Compound; Symmetry; Case; Theory; Remark; Result; measured
Hf3ZrN4; P-6m2, No. 187; -; DFT (LDA); -; density of states within about 0.2 eV of the Fermi level 0.260 states/eV per atom; -
cubic antiperovskite Sr3NAs; -; -; DFT-PBEsol; -; volume 25.8 Å³/atom; -
TaZr2NbN4; P-6m2, No. 187; -; PET-MAD-S 1.6 (machine-learned potential); -; "elastic constant C44 166.9 GPa; Poisson's ratio (Hill average) 0.200; longitudinal speed of sound in a polycrystal 7.111 km/s; transverse speed of sound in a polycrystal 4.353 km/s; elastic Debye temperature 638.5 K"; -
InGa3Sb4; P-43m; -; DFT-PBEsol; -; volume 30.1 Å³/atom; -
rutile GeO2; P42/mnm; +0.5% biaxial strain in the (001) plane; DFT-PBEsol; -; strain normal to the (001) plane -0.304 %; -
NiB; Cmcm, No. 63; (100) in-plane biaxial strain of -2.4%; DFT-r2SCAN; -; calculated band gap 0.00 eV; unstrained NiB (Cmcm): band gap 0 eV (metallic, no gap)
AlBN2; R3m, No. 160; -; DFT-PBE; -; calculated smallest direct gap 3.969 eV; -
L12 AgPt3; Pm-3m; -; optB88-vdW; doubtful; energy of mixing from Pt and Ag in the Fm-3m structure 45.79 meV/atom; -
Mg2Si; Fm-3m; -1.6% uniaxial strain along [111]; PBEsol on HSE06 bands + spin-orbit coupling; -; "electron mobility at 300 K (mean over directions) 504.2 cm²/(V s); electron mobility at 300 K (along the stress) 332.8 cm²/(V s); electron mobility at 300 K (across the stress, on average) 589.9 cm²/(V s); hole mobility at 300 K (mean over directions) 224.3 cm²/(V s); hole mobility at 300 K (along the stress) 481.2 cm²/(V s); hole mobility at 300 K (across the stress, on average) 95.81 cm²/(V s)"; "unstrained Mg2Si (Fm-3m): electron mobility 405 cm²/(V s) (300 K, Hall mobility); unstrained Mg2Si (antifluorite, Fm-3m): hole mobility 70 cm²/(V s) (298 K)"
GaP; -; lattice fixed to that of GaAs; DFT-PBEsol; -; "mean distance to the nearest neighbour 2.452 Å; mean distance from the P site to its 4 nearest neighbours 2.452 Å"; -
TiMoC; R3m, No. 160; -; DFT-PBEsol; -; volume 12.4 Å³/atom; -
Nb2SiAs; P63/mmc, No. 194; -; DFT-PBEsol; -; volume 17.1 Å³/atom; -
InAlPAs; P3m1, No. 156; biaxially strained by +2.4% in the (0001) plane, cell otherwise fixed; DFT-PBEsol; -; calculated smallest direct gap 0.929 eV; -
KICl2; R-3m; -; PET-OMat-S (machine-learned potential); -; volume 35.0 Å³/atom; KICl2 (P21/c): volume 33.47 Å³/atom (diffraction)
Y2SbP; P4/mmm; -; PET-OMAD-S (machine-learned potential); -; bulk modulus 75 GPa; -
RuCuTi2; P4/mmm, No. 123; lattice fixed to that of RuCuAl2; DFT-PBE; -; "density of states within about 0.2 eV of the Fermi level 0.863 states/eV per atom; mean Fermi velocity 2.850 10⁵ m/s"; -
MgCdTe2; P-4m2, No. 115; -; PET-OMAD-S (machine-learned potential); -; volume 33.8 Å³/atom; -
AlB2; P6/mmm, No. 191; -; DFT-r2SCAN; -; "density of states within about 0.2 eV of the Fermi level 0.116 states/eV per atom; Drude plasma energy (mean over directions) 9.157 eV; Drude plasma energy (in the basal plane) 8.396 eV; Drude plasma energy (along c) 10.52 eV; resistivity times mean free path, ρλ (mean over directions) 9.211 10⁻¹⁶ Ω m²; resistivity times mean free path, ρλ (in the basal plane) 11.28 10⁻¹⁶ Ω m²"; -
AuAg2In; P-3m1, No. 164; -; DFT-PBEsol; without LO-TO splitting; highest zone-center phonon 166 cm-1; -
CaAs2O6; P-31m, No. 162; -; HSE06@PBE; -; calculated smallest direct gap 5.692 eV; -
InBPSb; R3m, No. 160; -; DFT-PBEsol; -; lowest optical phonon at the zone centre (negative if imaginary) 63.22 cm⁻¹; -
CaCu2; I4/mmm; -; DFT-r2SCAN; -; formation energy 0.04 eV/atom; -
Ta2VTiC2; P3m1, No. 156; -; MACE-MPA-0 (machine-learned potential); -; "elastic constant C44 40.87 GPa; Poisson's ratio (Hill average) 0.339; longitudinal speed of sound in a polycrystal 5.517 km/s; transverse speed of sound in a polycrystal 2.720 km/s; elastic Debye temperature 387.1 K"; -
MoRu2Al; Fm-3m, No. 225; -; PET-OMAD-S (machine-learned potential); -; "longitudinal speed of sound in a polycrystal 6.160 km/s; transverse speed of sound in a polycrystal 3.010 km/s; elastic Debye temperature 419.0 K"; -